Simulation summary

Compound  Space group  System  Theory  Remark  Theoretical smallest direct gap [eV]  expt.
CaAg₂S₂  P3̄m1  on the lattice of SrAg2S2  PBE0+SOC  -  2.491  -
CdSnZn₂Te₄  I4̄  +1.5% uniaxial strain along [001]  GW (G₀W₀@HSE06)  -  2.001  -
Ga₂O₃  R3m  -1.5% biaxial strain in the (0001) plane, other dimensions held  B1WC  -  3.750  unstrained Ga2O3 (β, C2/m): smallest direct gap 4.9 eV (ARPES)
Li₄ZrS₄  I4̄2m  -  HSE12s  -  4.368  -
skippenite (Bi2Se2Te)  R-3m  -1.5% biaxial strain in the (0001) plane  SCAN+rVV10  -  0.762  unstrained Bi2Se2Te (alloy, R-3m): band gap 0.25 eV (ARPES at 10-80 K)
Ga2AlBAs4  R3m  -  r2SCAN+D3(BJ)  -  0.372  -
Li₇TaO₆  R3  -  HSE06 hybrid DFT  -  6.337  -
Zn₂HgSe₃  I2₁2₁2₁  -  r2SCAN+SOC  doubtful: the gap is so narrow that the bands may be crossed or inverted  0.419  -